Calculated properties

SevenNet-0 (machine-learned potential) run on rhombohedral ordered MnZr0.5Ti0.5O3 in #146 (remark: not the ground state; without LO-TO splitting) finished: ω_max(Γ) = 610 cm-1
PBE run on NiAs-type chromium antimonide in #194, ferromagnetic order finished: magnetic moment = 1.37 μB/atom
PBE+U run on SrTi2Cr2O9 in Pmmn finished: formation energy = -2.83 eV per atom
PBEsol run on monoclinic ordered Zr0.25Ti0.75O2 in #8, uniaxial strain ε = +3% along [100] finished: strain energy = 3.035 meV/atom, uniaxial stress (tension positive) = 2.806 GPa
PBE run on cubic Al3GeNi2 in #227 finished: magnetic moment = 0.00 μB/atom
HSE06@PBE run on rhombohedral BBe2F2KO3 in #155 finished: theoretical band gap = 8.03 eV [expt.: optical gap = 9.7 eV (7 K, lowest)]
PBE+D3(BJ) run on monoclinic HfS4Sn in #10, +1.5% equibiaxial strain in (100) finished: strain energy = 3.945 meV/atom, mean biaxial stress (tension positive) = 1.965 GPa
PET-OMat-S (machine-learned potential) run on Sc2RuFeO6 in Pmm2 (remark: doubtful: it relaxed to a cell whose proportions differ from the given one's by over 8%; without LO-TO splitting) finished: ω_max(Γ) = 780 cm-1
LDA run on monoclinic Hg6S2SeTe3 in #8, -2% equibiaxial strain in (001) finished: lattice constant a = 15.85 Å, lattice parameter b = 4.287 Å, unit-cell parameter c = 10.64 Å, density ρ = 8.237 g cm⁻³, average nearest-neighbor distance = 2.600 Å, shortest center-to-vertex distance in the Se coordination polyhedron = 2.617 Å
WC run on tetragonal Ba2O6PbTi in #123 finished: hole effective mass (harmonic mean over directions) = 1.226 m0
PBE run on cubic Bi4GdLa3Pt4 in #215, uniaxial strain ε = -0.75% along [001] finished: cell volume per atom = 27.6 Å³ per atom
PBEsol run on trigonal lanthanum lutetium oxide in #156, biaxially strained by +1.5% in the (0001) plane, cell otherwise fixed finished: lowest q = 0 optical phonon frequency ν_opt (minus sign if imaginary) = 95.87 cm-1, average high-frequency dielectric constant = 4.580
PET-OMAD-S (machine-learned potential) run on orthorhombic CuK2Sb in #63, -1% equibiaxial strain in (001) finished: cell volume per atom = 31.0 Å³ per atom
PBEsol run on rhombohedral MgSi2 in #166, uniaxial ε_[0001] = +1.6%, ε⊥ = 0 finished: electronic DOS in a window of about ±0.2 eV centered on the Fermi energy = 0.276 states/eV per atom, Fermi-surface average of vF = 7.874 10⁵ m/s, strain energy = 1.631 meV/atom, uniaxial stress (tension positive) = 1.666 GPa
PBEsol run on hexagonal InPd2 in #194 finished: theoretical band gap = 0.00 eV
PBE+D2 run on hexagonal boron nitride finished: formation energy = -1.27 eV per atom [expt.: formation enthalpy = -254 kJ/mol (hexagonal (graphite-like))]
PBEsol run on hexagonal GePt6Si2 in #174, +1.5% equibiaxial strain in (0001) finished: cell volume per atom = 14.7 Å³ per atom
HSEsol run on monoclinic O8ScTa2Y in #3, -0.8% equibiaxial strain in (001) finished: theoretical band gap = 5.74 eV
PBE run on orthorhombic CdClMgP in #25 finished: elastic Debye temperature θD = 227.6 K
PBEsol run on Cs4GaVCl12 in R-3m finished: lattice constant a = 7.232 Å, unit-cell parameter c = 34.71 Å, density ρ = 3.414 g cm⁻³, average nearest-neighbor distance = 2.562 Å
LDA run on hexagonal ordered InTe0.5Se0.5 in #186 finished: lowest q = 0 optical phonon frequency ν_opt (minus sign if imaginary) = 15.65 cm-1
PBEsol run on tetragonal Se5V2 in #139, pressure: 1.5 GPa finished: volumetric strain = -3.181 %
Stillinger-Weber (force field) run on WMoTe4, sheet, +2% biaxial strain in its plane (remark: without LO-TO splitting) finished: ω_max(Γ) = 316 cm-1
PBEsol run on γ-stannous fluoride in #92 finished: lattice constant a = 5.051 Å, unit-cell parameter c = 8.182 Å, density ρ = 4.987 g cm⁻³, average nearest-neighbor distance = 2.127 Å, shortest center-to-vertex distance in the Sn coordination polyhedron = 2.127 Å, longest Sn–neighbour distance in the first coordination sphere = 2.324 Å [expt.: SnF2 (monoclinic, C2/c): density = 4.875 g/cm³ (single crystal, 293 K, X-ray)]
Vashishta (force field) run on α-quartz silica in #154, -2% equibiaxial strain in (0001) finished: cell volume per atom = 12.2 Å³ per atom [expt.: unstrained SiO2 (P3221): volume = 13.03 Å³/atom (diffraction)]
r2SCAN run on orthorhombic PdPt3Si2 in #38 finished: electronic DOS in a window of about ±0.4 eV centered on the Fermi energy = 0.178 states/eV per atom
PBEsol run on tetragonal NbRu4Ta2W in #99 finished: electronic DOS in a window of about ±0.2 eV centered on the Fermi energy = 0.941 states/eV per atom
PBEsol run on trigonal As2Ge2Te5 in #164, 0% unlike-species pairs, P-3m1 ordering finished: theoretical band gap = 0.00 eV
PBEsol run on tetragonal ordered Hf0.25Zr0.75O2 in #111, +1% equibiaxial strain in (001) finished: strain energy = 3.649 meV/atom, mean biaxial stress (tension positive) = 5.596 GPa
PBE run on cubic Ag2Ru in #225 finished: N(EF) = 0.463 states/eV per atom, spin polarization around the Fermi energy = -45.25 %, largest atomic spin magnetic moment = 1.715 Bohr magnetons
GFN1-xTB (tight binding) run on GeSi9 in R3m finished: cell volume per atom = 22.2 Å³ per atom
LDA run on ordered SnS0.5Se0.5, 2D slab, lattice fixed to that of Ge2SSe finished: theoretical smallest valence-to-conduction band gap at the same k-point = 1.272 eV